First-principles data

Calculations on C8H4N2 (space group P21/c) (pressure: 1.5 GPa) with evGW@r2SCAN yield a calculated E_gap of 6.04 eV. Calculations on cubic perovskite RbCaH3 (+2.4% equibiaxial strain in (001), other strain components zero) with evGW@r2SCAN yield a calculated E_gap of 7.28 eV. With HSE12, we obtain for CTe2 (space group P42/mnm) a calculated E_gap of 1.86 eV. Calculations on orthorhombic WO3 (space group Pbcn) (-1% (001) biaxial strain) with HSEsol yield a calculated E_gap of 2.75 eV. When WO3 (P21/c) is measured, the band gap is 2.7 eV (n-type). With LDA, we obtain for AgAu3Bi4O8 (silver gold bismuth oxide) (space group R-3m) a calculated E_gap of 0.47 eV. Calculations on AlCu5 intermetallic (space group P2/m) (using the NiCu5 cell parameters) with HSE06 yield a calculated E_gap of 0.00 eV. With vdW-DF2, we obtain for C10H6Br2N2O4 (space group P-1) (pressure: 2 GPa) a calculated E_gap of 1.29 eV. With rVV10, we obtain for C6HF5O (space group Cc) a calculated E_gap of 2.63 eV. With HSE06, we obtain for β-H2NiO2 a calculated E_gap of 4.64 eV. Measurements on it find a band gap of 3.5 eV (powder, UV-Vis diffuse reflectance edge). Calculations on HfSiO4 (space group Cmmm) (+2.4% equibiaxial strain in (010), other strain components zero) with HSE06 yield a calculated E_gap of 3.41 eV. In experiments on unstrained HfSiO4 (amorphous), the band gap is 6.0 eV. With HSEsol, we obtain for Li2CuCl3 (space group I4/mmm) a calculated E_gap of 2.98 eV. Calculations on PtPdZnGa intermetallic (space group P4mm) (using the PtPdAgGa cell parameters) with HSEsol yield a calculated E_gap of 0.00 eV.